DFT-r2SCAN predicts that Li₃Mg₆HfTaO₁₂ (F222) has a V/N of 9.9 A^3/atom.
DFT-r2SCAN predicts that a (201) slab of holmium digermanate (P4₁2₁2) (remark: perhaps lowered by a distortion) has a surface energy σ of 1.44 J/m2.
DFT-HSE06 predicts that carborundum (P-3m1) has a computed band gap of 1.25 eV. Measurements on SiC (6H, P63mc) find a band gap of 3.02 eV (indirect).
r2SCAN+U predicts that brookite titania has a magnetic moment per atom of 0.00 μB/atom.
DFT-r2SCAN predicts that a (110) slab of Ba₃PO₂N₂F (C2/c) (remark: about 1.7 eV less on a face of like energy) has an ionization potential (semilocal DFT) of 3.52 eV and a CBM depth below vacuum (semi-local functional) of 0.11 eV.
DFT-r2SCAN gives NaTi₂Ta₂N₅ (C2/m) a V/N of 10.1 A^3/atom.
DFT-r2SCAN predicts that Mn₂CoAl (F-43m) has a site magnetic moment (max.) of 3.37 μB, a J_s of 0.46 T, a spin polarization ratio at the Fermi energy (absolute value) of 71 % and an E(lowest non-FM order) − E(FM) of -109 meV per magnetic atom. Measurements on it find a saturation moment per atom of 0.5 μB (polycrystal, 5 K, SQUID magnetometry).
DFT-r2SCAN predicts that a (11-3) slab of Cu₇Ta₂Nb₃VO₁₈ (C2/m) has a surface energy σ of 0.72 J/m2.
DFT-r2SCAN gives a (110) slab of B₂CS (I-42d) a surface energy σ of 1.69 J/m2.
DFT-PBEsol predicts that ZrPd₃ (Pm-3m) has a magnetic moment per atom of 0.00 μB/atom.
G0W0@r2SCAN gives Ca₃MgCdO₅ (Cm) (start: r²SCAN) a minimum direct band gap E_g (G0W0 on r2SCAN) of 5.16 eV and a G₀W₀/r²SCAN gap difference E_g(direct) − E_g(fundamental) of 0.52 eV.
RPBE predicts that a (001) slab of Pd₅Cd (C2/m) has a hydrogen adsorption energy calculated with the RPBE functional of -0.23 eV, a sulfur adsorption energy calculated with the RPBE functional of -0.60 eV and a hydrogen adsorption energy minus sulfur adsorption energy calculated with the RPBE functional of 0.36 eV.
r2SCAN+rVV10 predicts that the (110) surface of MgBeF4 (Cmcm) has a surface energy σ of 0.72 J/m2.
DFT-r2SCAN predicts that Zn4Be3Si3O13 (P-43n) has a shear modulus G of 63 GPa and an elastic modulus (E) of 165 GPa.
DFT-r2SCAN gives Ir₉Si₅ (P-3m1) a V/N of 14.5 A^3/atom.
DFT-r2SCAN gives a (100) slab of BaCaSiO₄ (Pnma) an ionization potential (IP) of 3.71 eV.
DFT-r2SCAN gives Fe9Zn (Cmmm) (remark: the magnetic order is undecided) a magnetic moment per atom of 0.00 μB/atom.
a search for hops corrected in HSE06 (with a learned potential, which alone relaxed some or all structures) predicts that Zn2GaPN4 (I-4) has a HSE06 migration barrier of interstitial Cu along the lowest-energy path of 0.97 eV.
DFT-r2SCAN predicts that the (11-20) surface of VS (P63/mmc) (remark: on (11−20), next to S and V) has a dissociative adsorption barrier of gas-phase N₂ (r2SCAN) of 2.33 eV, a r2SCAN N₂* dissociation barrier of 3.05 eV, a N₂ dissociation TS energy (r2SCAN) of 2.330 eV and a r²SCAN co-adsorption energy of adjacent N₂ fragments of 1.19 eV.
r2SCAN+rVV10 predicts that Ca₅Bi₂I₄ (P2/m) has a shear modulus G of 13 GPa and an elastic modulus (E) of 32 GPa.
DFT-r2SCAN gives the (101) surface of ErCo3Si2 (Imma) (no spin) a surface energy σ of 2.27 J/m2.
DD-r2SCANH with spin-orbit coupling predicts that Rb2Zn3S4 (Ibam) has a computed band gap of 4.84 eV.
r2SCAN+rVV10 predicts that BaAu₂Te₂ (Fmmm) has a ΔH_f of -0.77 eV per atom.
DFT-r2SCAN gives NbNi (R-3m) a mean energy for a set of vacant lattice sites of 1.71 eV.
DFT-r2SCAN gives SrTa₂Ru₃ (P4/mmm) a ΔH_f of -0.22 eV per atom.
G0W0 with spin-orbit coupling predicts that NaLiMgSn2Se4 (R3m) has a computed band gap of 1.48 eV.
learned potential, on a structure that it relaxed and DFT didn't predicts that a (0001) slab of Pt₂Sn₃ (P6₃/mmc) has an adsorption energy of CO predicted by a machine-learned interatomic potential on its own optimized structure, with no DFT optimization of -0.12 eV.
DFT-r2SCAN gives a (001) slab of ZnIr₂S₄ (C2/m) an ionization potential (IP) of 4.54 eV.
r2SCAN+rVV10 predicts that CsYMgTe₃ (Cmcm) has a shear modulus G of 14 GPa and an elastic modulus (E) of 35 GPa.
DFT-HSE06 predicts that GaZrF₇ (Cmme) has a computed band gap of 7.81 eV.
DFT-r2SCAN gives a (11-2) slab of Ca₄(CN₂)N₂ (P2/m) (remark: on (11−2), next to Ca and N) a r²SCAN co-adsorption energy of adjacent H₂ fragments of -1.58 eV.
DFT-r2SCAN predicts that InGaTa₄Te₄ (P2/m) has a bulk modulus K of 20 GPa.